r²SCAN+SOC gives Cd2WVN4 (space group P-6m2) an average DOS within approximately ±0.2 eV of the Fermi level of 0.262 states/eV per atom, a largest single-site spin moment (m_max) of 0.939 Bohr magnetons and a magnitude of the largest atomic orbital magnetic moment of 0.009 Bohr magnetons.
optB86b-vdW gives Nb2VC (space group P63/mmc) a theoretical band-gap energy of 0.00 eV.
PBEsol gives ordered Cd0.6Zn0.4S0.6Te0.4 (space group I-4m2) (remark: without LO-TO splitting) a top zone-centre optical mode of 280 1/cm.
HSE06+D3 gives C6H6B2F2O4 (space group P-1) a lattice parameter along the a axis of 4.937 Å, a lattice constant b of 5.323 Å, a lattice parameter c of 7.389 Å, a density of 1.785 g/cm3 and a mean NN distance of 1.153 Å. In experiments on it, a = 4.984, b = 5.257, c = 7.423 Å (100 K, X-ray diffraction, on the paper's own axes).
HSE06+BSE predicts that BaSrYVO6 (space group I-4) has a binding energy of the first direct exciton of 0.849 eV.
mBJ predicts that Al4SnSiSe2 (space group I-4) has an effective mass of electrons of 0.40 m_0.
MACE-MPA-0 (machine-learned potential) predicts that SnPt3Se8 (space group C2/m) (remark: doubtful: it includes the strain energy of another functional's geometry) has a formation enthalpy of -0.37 eV/atom.
vdW-DF2 predicts that monoclinic zirconium dioxide (space group P21/c) (shear strain of +4.5% between the [100] and [010] directions) (remark: doubtful) has a reciprocal of the direction-averaged inverse hole effective mass of 2.518 m_0.
OFR2 predicts that TaAg (space group Pm-3m) has a reflectance at 589 nm of 53.91 %, an index of refraction n for 589 nm light of 2.435, an optical extinction coefficient at a wavelength of 589 nm of 3.055, an index of refraction n for 193 nm light of 2.160 and an optical extinction coefficient at a wavelength of 193 nm of 2.475.
revTPSS gives ordered Ge1.5Si0.5C3 (space group R3m) (remark: doubtful: it includes the strain energy of another functional's geometry) a formation enthalpy of 0.77 eV/atom.
LAK gives Fe2Pd3Ni3 (space group Pm) a total magnetic moment per atom of 1.16 μ_B/atom.
PBEsol gives Ni7Ir (space group P4/mmm) a formation enthalpy of 0.11 eV/atom.
r2SCAN predicts that SrAu4As4 (space group I4/m) has a formation enthalpy of -0.32 eV/atom.
r2SCAN gives Y3IrAl3SnGe (space group P-6) (ε_[11-20] = +1.5%, uniaxial) a volume of 20.9 Å3/atom.
PBEsol gives TaPt4Ni4 (space group I4/mmm) an average DOS within approximately ±0.2 eV of the Fermi level of 1.137 states/eV per atom, a spin polarisation of the electronic states near the Fermi level of -28.31 % and a largest single-site spin moment (m_max) of 0.245 Bohr magnetons.
PBEsol predicts that Sc4PtCo2Ga (space group R-3m) has a formation enthalpy of -0.64 eV/atom.